Calculated properties

* MoNbS4 (space group Pm, no. 6): PBE+D3(BJ) density 4.981 g/cm3, mean nearest-neighbour distance 2.416 Å, unit-cell parameter a 5.606 Å, unit cell dimension b 3.234 Å, c-axis lattice parameter 6.129 Å, conventional unit cell angle β 107.9 deg
* Hf5Ta (space group P-62m, no. 189): GGA-PBE calculated energy band gap 0.00 eV
* elpasolite CLLC, on the lattice of Cs2LiYCl6: HSE06@PBE (remark: doubtful) calculated E_g^dir 8.367 eV
* Ru2Se3Te (space group P3m1): LDA calculated energy band gap 0.00 eV
* delta-tungsten mononitride (space group P-6m2, no. 187), +1.6% biaxial strain in the (0001) plane, other dimensions held: r²SCAN electronic DOS in a window of about ±0.2 eV centered on the Fermi energy 0.517 states/eV per atom, average Fermi velocity 6.916 10⁵ m/s
* Mn2Mo2O7 (space group Fdd2, no. 43): r²SCAN net spin moment 0.73 μ_B/atom
* CdHgSeTe (space group P3m1, no. 156): Stillinger-Weber (force field) bulk modulus B 47 GPa
* 33R-silicon carbide: r²SCAN formation energy -0.36 eV/atom; vs expt.: SiC (phase not stated): formation enthalpy = -65.3 kJ/mol (298 K, marked uncertain)
* niobium monocarbide (NbC) (space group F-43m, no. 216): GGA-PBE electronic DOS in a window of about ±0.2 eV centered on the Fermi energy 0.502 states/eV per atom, average Fermi velocity 5.288 10⁵ m/s, Voigt–Reuss–Hill shear modulus 66.75 GPa, Hill Young's modulus E_H 180.7 GPa, C11 285.1 GPa, C12 166.7 GPa; vs expt.: NbC (Fm-3m): shear modulus = 167 GPa (average shear modulus), Young's modulus = 580 GPa
* rhombohedral bismuth ferrite (space group R3c, no. 161): HSE calculated energy band gap 3.29 eV
* RuNi (space group P4/mmm): GGA-PBEsol electronic DOS in a window of about ±0.2 eV centered on the Fermi energy 1.355 states/eV per atom, average Fermi velocity 3.751 10⁵ m/s
* titanium aluminide (TiAl) (space group P4/nmm, no. 129), -1.5% uniaxial strain along [100], other dimensions held: r²SCAN (remark: without LO-TO splitting) highest Γ-point phonon frequency 301 cm⁻¹
* CuTa (space group P-6m2, no. 187): MACE-MPA-0 (machine-learned potential) V/N 15.2 Å^3/atom
* cubic barium chloride: HSE06@PBE calculated energy band gap 6.86 eV
* Ca2CsI6Rb (space group P4/mmm, no. 123): GGA-PBEsol formation energy -1.76 eV/atom
* gamma-tin nitride: HSE06@PBE (remark: doubtful: the result may owe much to the strain of another method's geometry) calculated E_g^dir 1.921 eV; vs expt.: band gap = 1.55 eV (γ, spinel)
* C2Fe3Ge (space group P63/mmc, no. 194): GGA-PBE calculated energy band gap 0.00 eV
* calcium fluoride (CaF2) (space group P42/mnm, no. 136): PW91 V/N 16.3 Å^3/atom; vs expt.: CaF2 (Fm-3m): volume = 13.50 Å³/atom (100 K, diffraction)
* CrMn2Se3 (space group C2/m, no. 12): HSE largest local spin magnetic moment μ_spin 4.277 μB
* ordered Sn0.1Ge0.1Si0.8 (space group R3m, no. 160), -0.75% biaxial strain in the (0001) plane: GGA-PBE V/N 21.8 Å^3/atom
* CsCl-type RuSc: PBE+SOC electronic DOS in a window of about ±0.2 eV centered on the Fermi energy 0.905 states/eV per atom, average Fermi velocity 5.125 10⁵ m/s
* rutile tin dioxide: SevenNet-0 (machine-learned potential) V/N 12.6 Å^3/atom; vs expt.: volume = 11.91 Å³/atom (diffraction)
* AlB7N8 (space group Imm2, no. 44): LDA (remark: doubtful) harmonic average of the effective mass of holes over crystal directions 1.280 m₀
* BiCoCuSn (space group P3m1, no. 156), on the lattice of AuCuSnBi: GGA-PBE mean nearest-neighbour distance 2.678 Å, ⟨d⟩ from the Co site to its 8 NNs 2.774 Å